DFT results

Compound & Symmetry & Case & Theory & Remark & Result & experimental value \\
\hline
α-quartz SiO2 & P3121 & (0001) surface, 10.9 Å film & DFT-PBE & - & valence band maximum below the vacuum level 8.4 eV & SiO2 (amorphous): ionisation energy = 9.4 eV \\
B3 aluminum antimonide(110) surface & - & 10.9 Å film & DFT-r2SCAN & - & valence band maximum below the vacuum level 5.1 eV & ionisation energy = 5.22 eV (single crystal, (110) face, 2e+17 carriers per cm³, 300 K, p-type, photoemission threshold) \\
AlSc$_2$YN$_4$ & R3m & - & MACE-MPA-0 (machine-learned potential) & - & C44 125.5 GPa & - \\
β-indium monoselenide & P6$_3$/mmc & nanosheet, 3 layers & HSE06@PBE & - & calculated min. direct gap 1.430 eV & InSe (P63/mmc): band gap = 1.34 eV (as the energy of the lowest free exciton, at 17 K, by optical absorption, on a single crystal) \\
Cu$_5$Au(001) surface & P2/m & 12.8 Å film & EAM (force field) & - & surface energy γ 1.3 J/m2 & - \\
In2SeS & - & Br substituting for Se in a sheet, 1 in 9 & DFT-r2SCAN & doubtful & total spin magnetic moment of the cell 0.500 μ_B; highest spin magnetic moment among all atomic sites 0.013 μ_B & - \\
NbMo & - & (010) film, about 9 Å thick ({110} on the underlying cubic axes), with Ti for the outermost Mo & DFT-PBE & - & mean distance to the closest neighbouring atom 2.760 Å; geometric thickness (center to center of the outermost atoms) 6.947 Å; nearest-neighbor distance between a substituted site and the rest of the film 2.735 Å & - \\
ordered Ge$_{0.8}$Si$_{0.2}$ & I$\bar{4}$m2 & Bi$_\text{Ge}$ (site 1 of 5), 1 in 40 & DFT-PBE & - & a 4.061 Å; lattice constant c 28.64 Å; average nearest-neighbor distance at the 4-coordinate dopant site 2.699 Å; ΔV$_{atom}$/V$_{atom}$ 1.951 % & - \\
Al$_6$WTi & C2/m & Ga$_\text{Al}$ (next to 8 Al, 2 Ti and 2 W), 1 in 18 & AM05 & doubtful: it includes the strain energy of another functional's geometry & substitution energy 0.0 eV & - \\
PtCo$_2$Fe & C2/m & - & DFT (LDA) & - & average volume per atom 12 A^3/atom & - \\
WSiC2 & P3m1 & (11-20) surface, 6.2 Å film & optB86b-vdW & - & valence band maximum below the vacuum level 4.8 eV & - \\
ZrSiC$_2$ & P3m1 & - & DFT-PBEsol & - & a 3.299 Å; lattice constant c 11.16 Å; density ρ 4.527 g/cm³; mean distance to the closest neighbouring atom 1.988 Å; shortest nearest-neighbor distance 1.887 Å & - \\
AgLiCl$_2$(11$\bar{2}$0) surface & R$\bar{3}$m & 5.6 Å film & DFT-PBE & - & conduction band minimum below the vacuum level 3.0 eV & - \\
Nb$_2$BiTaLi$_4$O$_{12}$ & C2 & - & DFT-PBEsol & - & average volume per atom 13 A^3/atom & - \\
PdPtF6 & R-3 & (11-20) surface, 13.2 Å film & DFT-PBE & - & near-Fermi-level density of states (DOS, window half-width ≈ 0.2 eV) 0.811 states/eV per atom & - \\
Si2CGe & P3m1 & neutral Ge-on-Si antisite (site 5 of 6), 36-atom cell, from the pure elements & DFT-PBE & - & formation energy E$_f$ 0.0 eV & - \\
WO$_3$ (tungsten trioxide) & P$\bar{4}$2$_1$m & Ta$_\text{W}$, 25% Ta & revPBE & doubtful: the moment doesn't fit the electron count, so bands are partly filled on this k-mesh & calculated max. energy gap near E$_F$ 1.593 eV; calculated gap between the highest occupied and lowest unoccupied levels 0.000 eV & undoped WO3 (P21/c): band gap = 2.8 eV (approximate) \\
Sn$_3$MoS$_8$ & R$\bar{3}$m & Al$_\text{Sn}$, 1 in 6 & DFT (LDA) & doubtful & near-Fermi-level density of states (DOS, window half-width ≈ 0.4 eV) 0.406 states/eV per atom & - \\
Ag$_2$SbPS$_6$ & Cm & - & DFT-r2SCAN & doubtful & m$_e$* 0.87 m0 & - \\
SnSi3Ge4 & P3m1 & neutral Si interstitial, 32-atom cell & DFT-PBE & - & near-Fermi-level density of states (DOS, window half-width ≈ 0.4 eV) 0.134 states/eV per atom & - \\
HfTi2N3 & P-3m1 & - & DFT-PBE & - & lowest q = 0 optical phonon frequency ν$_{opt}$ (minus sign if imaginary) 139.0 1/cm & - \\
PdSeS & P2$_1$/c & neutral V$_\text{S}$, 24-atom cell, from the pure elements & DFT-PBEsol & doubtful & formation energy E$_f$ 2.2 eV & - \\
cuprite-type silver oxide(111) surface & - & 8.1 Å film & DFT-PBEsol & - & surface energy γ 0.6 J/m2 & - \\
PdPtSi$_2$ & Pmc2$_1$ & - & PET-OMAD-S (machine-learned potential) & without LO-TO splitting & highest-frequency Γ mode without LO–TO splitting 388 1/cm & - \\